Computed values

WTi₄C₅ in #166; LAK; density of states within about 0.2 eV of the Fermi level 0.201 states/eV per atom
Fe₅W₃ in #229; GGA-PBE; formation energy 0.2 eV per atom
Ba2TiSnO6 in Pmm2; GW (G₀W₀@PBE); calculated smallest direct gap 3.705 eV
Pb₂CO₃Br₂ in #127, under 5 GPa; PET-MAD-S 1.6 (machine-learned potential); volume 18 Å³ per atom [lab value: Pb2CO3Br2 (P4/mbm) at ambient pressure: volume = 19.67 Å³/atom (diffraction)]
W₂TiIrO₈ in #35; PET-OMat-S (machine-learned potential) (remark: doubtful: it relaxed to a cell whose proportions differ from the given one's by over 8%); bulk modulus 224 GPa
HfZr₃Ti₂N₆ in #38, under biaxial strain of +3% in the (001) plane; GGA-PBE; density of states within about 0.4 eV of the Fermi level 0.408 states/eV per atom; energy relative to the unstrained cell 33.75 meV/atom; mean in-plane stress, positive in tension 15.02 GPa
Pb₂ZrTiO₆ in #123, optimized from a Cmmm geometry; GGA-PBE; formation energy -2.4 eV per atom
CuSnO₃ in #12; rSCAN (remark: doubtful: it includes the strain energy of another functional's geometry); formation energy -1.3 eV per atom
Hf₂NTe in #25; SevenNet-l3i5 (machine-learned potential) (remark: doubtful: it relaxed to a cell whose proportions differ from the given one's by over 8%); volume 18 Å³ per atom
GeBiScTe4, sheet; r²SCAN (remark: doubtful); electron affinity 5.0 eV
SrSc₂TiO₆ in #123; r²SCAN; volume 13 Å³ per atom
Cd₂YNbO₆ in #9; GGA-PBE (remark: doubtful); hole mass (harmonic mean over directions) 3.323 m_e
Fe3Co4Pt in Cmmm, +1.2% uniaxial strain along [001]; GGA-PBEsol; lattice constant a 5.988 Å; lattice constant b 7.901 Å; lattice constant c 3.934 Å; density 10.68 g/cm³; mean distance to the nearest neighbour 2.436 Å; shortest distance from Pt to its first shell of neighbours 2.478 Å
Ta₄WC₅ in #166; GGA-PBE; calculated band gap 0.0 eV
Zr₂Nb₄C₃ in #164; r²SCAN; calculated band gap 0.0 eV
TaW₃C₂ in #194, under 4 GPa; GGA-PBEsol; change in volume -1.272 %